We ran r2SCAN on Nb₃Co₂Cu (#164) (+1% strain applied along the [112̄0] axis) (remark: without LO-TO splitting) and found that its highest zone-center phonon frequency is 257 cm⁻¹.
We ran PBEsol on Ca₃NBi (#194) (remark: without LO-TO splitting) and found that its highest zone-center phonon frequency is 590 cm⁻¹.
When WPtAg (#129) (-1.2% (001) biaxial strain) is calculated with EAM (force field) (remark: without LO-TO splitting), the highest zone-center phonon frequency is 174 cm⁻¹.
We ran r2SCAN on Cu₅Si (pentacopper silicide) (#189) (remark: without LO-TO splitting) and found that its highest zone-center phonon frequency is 299 cm⁻¹.
When ZrVRu₂ (#123) is calculated with MACE-MPA-0 (machine-learned potential) (remark: without LO-TO splitting), the highest zone-center phonon frequency is 224 cm⁻¹.
As measured, CaSi2 (layered Zintl phase, R-3m) at ambient pressure has a highest zone-centre phonon of 415 cm⁻¹ (powder, Raman spectroscopy). When AlB2-type CaSi2 (P6/mmm) (at 10 GPa) is calculated with r2SCAN (remark: without LO-TO splitting), the highest zone-center phonon frequency is 487 cm⁻¹.
When Heusler TaCo₂Ga (-2.4% (001) biaxial strain) is calculated with PBEsol (remark: without LO-TO splitting), the highest zone-center phonon frequency is 225 cm⁻¹.
We ran r2SCAN on L12 TiIr₃ (pressurized to 10 GPa) (remark: without LO-TO splitting) and found that its highest zone-center phonon frequency is 229 cm⁻¹.
When IrNiSi4 (P4/mmm) is calculated with HSE06 (remark: without LO-TO splitting), the highest zone-center phonon frequency is 436 cm⁻¹.
We ran PET-OMat-S (machine-learned potential) on Ti2CuGe (P4/mmm) (-1% biaxial strain in the (001) plane) (remark: without LO-TO splitting) and found that its highest zone-center phonon frequency is 320 cm⁻¹.
When Ca₆ZrSe₈ (#225) (-2.25% (001) biaxial strain) is calculated with PET-MAD-S 1.6 (machine-learned potential) (remark: without LO-TO splitting), the highest zone-center phonon frequency is 280 cm⁻¹.
We ran PET-OMAD-S (machine-learned potential) on Rb₂AuAgS₂ (#12) (remark: without LO-TO splitting) and found that its highest zone-center phonon frequency is 353 cm⁻¹.